Simulation summary

orthorhombic ordered GeS0.5Se0.5 (Pmc2_1), 2D sheet, 4 monolayers / DFT-LDA (remark: doubtful) / ionization potential (IP) 4.6 eV; vs expt.: GeS0.5Se0.5 (alloy, Pnma): ionisation energy = 5.6 eV (XPS)
trigonal Hg3 S1 Se1 Te1(11-20) slab (P3m1), slab thickness = 6.7 Å / DFT (PBE) / ionization potential (IP) 5.3 eV
GeSiO4 (P21212), (010) surface, 9.4 Å film / DFT (PBEsol) / ionization potential (IP) 7.5 eV
orthorhombic ordered Ga0.5Al0.5P(010) slab (Pmc2_1), slab thickness = 20.0 Å / revPBE+D3(BJ) / ionization potential (IP) 5.4 eV
α-Mg3Bi2(11-20) slab (P-3m1), slab thickness = 9.4 Å / DFT (PBE) / ionization potential (IP) 4.1 eV
trigonal ordered Cd0.5Hg0.5Te(11-20) slab (P3m1), slab thickness = 11.5 Å / PBE+D3 / ionization potential (IP) 5.1 eV
monoclinic O4 Ta1 Y1(010) slab (P2_1/c), slab thickness = 9.9 Å / DFT (PBEsol) / ionization potential (IP) 7.4 eV
orthorhombic Ca1 Mn1 O3(100) slab (Pnma), slab thickness = 8.0 Å / DFT (PBE) (remark: not the ground state) / ionization potential (IP) 5.5 eV
cubic C(111) slab (Fd-3m), slab thickness 8.2 Å, H-passivated / HSE03 / ionization potential (IP) 4.1 eV
chalcopyrite CuInTe2(110) slab, slab thickness = 8.7 Å / DFT (PBEsol) / ionization potential (IP) 4.7 eV
CuPt-ordered Ga0.5Al0.5As(11-20) slab, slab thickness = 8.1 Å / HSE06@PBE / ionization potential (IP) 5.5 eV
scheelite-type PbWO4(001) slab, slab thickness = 12.2 Å / DFT (PBE) / ionization potential (IP) 7.3 eV
rhombohedral ordered In0.6Al0.4P0.6As0.4(11-20) slab (R3m), slab thickness = 6.2 Å / DFT (PBE) / ionization potential (IP) 5.3 eV
wurtzite BN(10-10) slab, slab thickness = 8.8 Å / r2SCAN meta-GGA / ionization potential (IP) 6.5 eV
hexagonal Li1 Nb1 O2(11-20) slab (P6_3/mmc), slab thickness = 4.3 Å / HSE06 hybrid DFT / ionization potential (IP) 3.2 eV
CuPt-ordered In0.5Ga0.5Sb(11-20) slab (R3m), slab thickness = 8.9 Å / DFT-LDA / ionization potential (IP) 4.7 eV
trigonal Al1 As1 Ga2 P2(11-20) slab (P3m1), slab thickness = 7.9 Å / PBEsol+D3 / ionization potential (IP) 5.3 eV
orthorhombic Al2 In1 P3(010) slab (Imm2), slab thickness = 12.0 Å / DFT (PBE) / ionization potential (IP) 5.5 eV
1T-HfS2, 2D sheet, thickness 1 layer / DFT-LDA / ionization potential (IP) 6.4 eV
monoclinic ordered BiBr1.5I1.5 (Cm), 2D sheet, 2 monolayers / DFT-LDA (remark: doubtful) / ionization potential (IP) 6.7 eV
trigonal ordered In0.5Ga0.5P0.5As0.5(11-20) slab (P3m1), slab thickness = 8.3 Å / DFT (PBE) / ionization potential (IP) 5.3 eV
diamond cubic Sn(001) slab, slab thickness 9.8 Å, H-passivated / DFT-LDA / ionization potential (IP) 4.9 eV
monoclinic ordered Hf0.5Zr0.5O2(010) slab (P2_1/m), slab thickness = 5.4 Å / DFT (PBEsol) / ionization potential (IP) 5.8 eV
thortveitite-type Mg2As2O7(110) slab, slab thickness = 15.3 Å / r2SCAN meta-GGA (remark: doubtful: the cells may differ in a second way, such as a distortion that only some of them made, so their differences needn't come from the stated change) / ionization potential (IP) 8.0 eV